Simulation summary

- Li2FeNi3O8 (R-3m): LDA cell parameter a 5.605 Å, cell parameter along the c axis 13.63 Å, D_calc 5.020 g/cc, mean nearest-neighbour distance 1.873 Å
- CoAu2O4 (Pnma): PBE+U cell parameter a 7.061 Å, b-axis length 7.271 Å, cell parameter along the c axis 7.506 Å
- Al3B5As8 (Pm), at 6 GPa: rev-vdW-DF2 cell parameter a 8.346 Å, b-axis length 3.421 Å, cell parameter along the c axis 8.795 Å, D_calc 4.862 g/cc, mean nearest-neighbour distance 2.051 Å, distance from boron to the closest atom in its first coordination shell 1.707 Å
- Sr2HfTiO6 (Amm2): PBE cell parameter a 8.001 Å, b-axis length 5.765 Å, cell parameter along the c axis 5.819 Å, D_calc 6.156 g/cc, mean nearest-neighbour distance 2.087 Å, distance from oxygen to the closest atom in its first coordination shell 1.859 Å
- ordered Ga0.25Al0.75Te (I-42m): PBEsol cell parameter a 7.922 Å, cell parameter along the c axis 6.564 Å, D_calc 5.329 g/cc, mean nearest-neighbour distance 2.808 Å
- Pt3CoGeSi3 (Pm), under biaxial strain of -1.5% in the (001) plane: r2SCAN cell parameter a 5.381 Å, b-axis length 3.488 Å, cell parameter along the c axis 6.073 Å, D_calc 11.67 g/cc, mean nearest-neighbour distance 2.359 Å, distance from silicon to the closest atom in its first coordination shell 2.308 Å
- Cs2Ni2O3F2 (C2/m): PBE+U cell parameter a 11.82 Å, b-axis length 8.695 Å, cell parameter along the c axis 7.043 Å, cell angle beta (conventional cell) 91.30 °
- GeBi2Sb2Te7 (P3m1), -1.5% biaxial strain in the (0001) plane: rev-vdW-DF2 cell parameter a 4.281 Å, cell parameter along the c axis 24.22 Å, D_calc 7.030 g/cc, mean nearest-neighbour distance 3.039 Å, distance from bismuth to the closest atom in its first coordination shell 3.061 Å, distance from bismuth to the furthest atom in its first coordination sphere 3.262 Å
- Ta2PdS6 (C2/m), -1.5% uniaxial strain along [010]: PBE+D3(BJ) cell parameter a 11.63 Å, b-axis length 3.197 Å, cell parameter along the c axis 9.863 Å, D_calc 6.594 g/cc, mean nearest-neighbour distance 2.398 Å, distance from tantalum to the closest atom in its first coordination shell 2.463 Å [lab value: Ta2PdS6 (C2/m): a = 11.787, b = 3.272, c = 9.971 Å (diffraction, on the paper's own axes)]
- BaSrTi2O6 (BST50) (P4/mmm), -1.5% uniaxial strain parallel to [001]: PBE cell parameter a 4.004 Å, cell parameter along the c axis 7.853 Å, D_calc 5.497 g/cc, mean nearest-neighbour distance 2.137 Å, distance from strontium to the closest atom in its first coordination shell 2.757 Å, distance from strontium to the furthest atom in its first coordination sphere 2.831 Å
- ordered GaP0.5As0.5 (Cm), -1.6% uniaxial strain parallel to [001]: PBEsol cell parameter a 14.63 Å, b-axis length 3.924 Å, cell parameter along the c axis 9.190 Å, D_calc 4.813 g/cc, mean nearest-neighbour distance 2.371 Å, distance from gallium to the closest atom in its first coordination shell 2.342 Å
- AlP (aluminum phosphide) (P6_3/mmc), P = 2 GPa, initial space group P63/mmc: rev-vdW-DF2 cell parameter a 3.919 Å, cell parameter along the c axis 6.844 Å, D_calc 2.114 g/cc, mean nearest-neighbour distance 2.263 Å, minimum nearest-neighbour distance for Al 2.263 Å [lab value: AlP (cubic, F-43m) at ambient pressure: density = 2.4 g/cm³ (300 K)]
- VCr3B3C (Amm2), -1.6% biaxial strain in the (001) plane: PBEsol cell parameter a 5.673 Å, b-axis length 2.887 Å, cell parameter along the c axis 7.814 Å, D_calc 6.523 g/cc, mean nearest-neighbour distance 1.914 Å, distance from vanadium to the closest atom in its first coordination shell 2.140 Å
- Ag3Cu3Bi2 (Pmm2), under biaxial strain of -1.5% in the (001) plane: PBE cell parameter a 4.395 Å, b-axis length 5.718 Å, cell parameter along the c axis 6.066 Å, D_calc 10.15 g/cc, mean nearest-neighbour distance 2.735 Å, distance from silver to the closest atom in its first coordination shell 2.675 Å
- SrAl2TiO6 (R32): r2SCAN cell parameter a 5.193 Å, cell parameter along the c axis 12.94 Å, D_calc 4.707 g/cc, mean nearest-neighbour distance 1.909 Å, distance from titanium to the closest atom in its first coordination shell 1.911 Å, distance from titanium to the furthest atom in its first coordination sphere 1.911 Å
- HfO2 (P42/nmc), -1% biaxial strain in the (001) plane: PBE cell parameter a 3.553 Å, cell parameter along the c axis 5.252 Å, D_calc 10.54 g/cc, mean nearest-neighbour distance 2.054 Å, distance from hafnium to the closest atom in its first coordination shell 2.054 Å, distance from hafnium to the furthest atom in its first coordination sphere 2.054 Å [lab value: unstrained HfO2 (tetragonal, P42/nmc): density = 10 g/cm³ (high-temperature form)]
- PtNiGeSi (Pmc21): PBEsol cell parameter a 3.516 Å, b-axis length 5.894 Å, cell parameter along the c axis 5.414 Å, D_calc 10.49 g/cc, mean nearest-neighbour distance 2.342 Å, distance from silicon to the closest atom in its first coordination shell 2.331 Å
- AuZn2 (I4/mmm), +2.25% uniaxial strain parallel to [110]: PBEsol cell parameter a 3.325 Å, cell parameter along the c axis 8.195 Å, D_calc 12.02 g/cc, mean nearest-neighbour distance 2.680 Å, distance from gold to the closest atom in its first coordination shell 2.695 Å, distance from gold to the furthest atom in its first coordination sphere 2.758 Å
- MnFe2CoNi8 (C2/m), +1% uniaxial strain parallel to [100]: PBE cell parameter a 8.808 Å, b-axis length 4.986 Å, cell parameter along the c axis 6.139 Å, D_calc 8.564 g/cc, mean nearest-neighbour distance 2.486 Å, distance from manganese to the closest atom in its first coordination shell 2.493 Å
- rhombohedral lithium niobate (R3c): PBE cell parameter a 5.186 Å, cell parameter along the c axis 14.00 Å, D_calc 4.517 g/cc, mean nearest-neighbour distance 1.924 Å, minimum nearest-neighbour distance for Nb 1.885 Å [lab value: a = 5.148, c = 13.863 Å (trigonal, 298 K), density = 4.64 g/cm³ (trigonal, X-ray density)]
- KMgYN2 (P-4m2), external pressure of 4 GPa: PBEsol cell parameter a 4.038 Å, cell parameter along the c axis 5.957 Å, D_calc 3.083 g/cc, mean nearest-neighbour distance 2.347 Å, distance from magnesium to the closest atom in its first coordination shell 2.209 Å, distance from magnesium to the furthest atom in its first coordination sphere 2.209 Å
- Zn2FeBiO6 (Cmc2_1): PBE+U cell parameter a 8.464 Å, b-axis length 10.47 Å, cell parameter along the c axis 5.389 Å
- ZrSi (Cmmm), started as Cmmm: PBEsol cell parameter a 3.888 Å, b-axis length 4.685 Å, cell parameter along the c axis 3.845 Å, D_calc 5.658 g/cc, mean nearest-neighbour distance 2.734 Å, minimum nearest-neighbour distance for Zr 2.734 Å [lab value: ZrSi (phase not stated): density = 5.65 g/cm³ (X-ray)]
- CaAl2SnO6 (R32), external pressure of 10 GPa: r2SCAN cell parameter a 5.133 Å, cell parameter along the c axis 12.50 Å, D_calc 5.391 g/cc, mean nearest-neighbour distance 1.908 Å, distance from calcium to the closest atom in its first coordination shell 2.204 Å, distance from calcium to the furthest atom in its first coordination sphere 2.204 Å
- GeTaCSn (Pmm2), external pressure of 20 GPa: PBE cell parameter a 3.028 Å, b-axis length 3.375 Å, cell parameter along the c axis 6.616 Å, D_calc 9.441 g/cc, mean nearest-neighbour distance 2.177 Å, distance from tantalum to the closest atom in its first coordination shell 2.013 Å
- SnGeSi4N8 (Pm), -1.5% uniaxial strain parallel to [001]: PBEsol cell parameter a 7.758 Å, b-axis length 3.021 Å, cell parameter along the c axis 7.782 Å, D_calc 4.277 g/cc, mean nearest-neighbour distance 1.759 Å, distance from nitrogen to the closest atom in its first coordination shell 1.691 Å
- PtPdSi2 (P2_1/m), -1.2% uniaxial strain parallel to [001]: PBEsol cell parameter a 5.553 Å, b-axis length 3.587 Å, cell parameter along the c axis 5.896 Å, D_calc 10.12 g/cc, mean nearest-neighbour distance 2.424 Å, distance from platinum to the closest atom in its first coordination shell 2.427 Å
- CuSbS2O8 (Pm), under biaxial strain of -0.8% in the (001) plane: PBEsol cell parameter a 4.718 Å, b-axis length 6.596 Å, cell parameter along the c axis 4.957 Å, D_calc 4.107 g/cc, mean nearest-neighbour distance 1.578 Å, distance from copper to the closest atom in its first coordination shell 1.962 Å
- GaVC2 (Cm), under biaxial strain of +3% in the (001) plane: PBEsol cell parameter a 26.73 Å, b-axis length 3.377 Å, cell parameter along the c axis 5.413 Å, D_calc 4.929 g/cc, mean nearest-neighbour distance 1.913 Å, distance from gallium to the closest atom in its first coordination shell 2.013 Å
- NiCu2Zn (P4/mmm), -3% uniaxial strain parallel to [001]: PBE cell parameter a 3.645 Å, cell parameter along the c axis 3.595 Å, D_calc 8.732 g/cc, mean nearest-neighbour distance 2.560 Å, distance from nickel to the closest atom in its first coordination shell 2.560 Å, distance from nickel to the furthest atom in its first coordination sphere 2.577 Å [lab value: unstrained NiCu2Zn (P4/mmm): a = 3.635, c = 3.635 Å (diffraction)]
- Cs2PbSnI6 (P4/m): PBEsol cell parameter a 8.560 Å, cell parameter along the c axis 6.318 Å, D_calc 4.854 g/cc, mean nearest-neighbour distance 3.270 Å, distance from cesium to the closest atom in its first coordination shell 3.879 Å, distance from cesium to the furthest atom in its first coordination sphere 4.280 Å
- HfGeTi2O8 (P2), under biaxial strain of -1.2% in the (001) plane: r2SCAN cell parameter a 5.304 Å, b-axis length 5.310 Å, cell parameter along the c axis 5.647 Å, D_calc 5.611 g/cc, mean nearest-neighbour distance 1.905 Å, distance from germanium to the closest atom in its first coordination shell 1.885 Å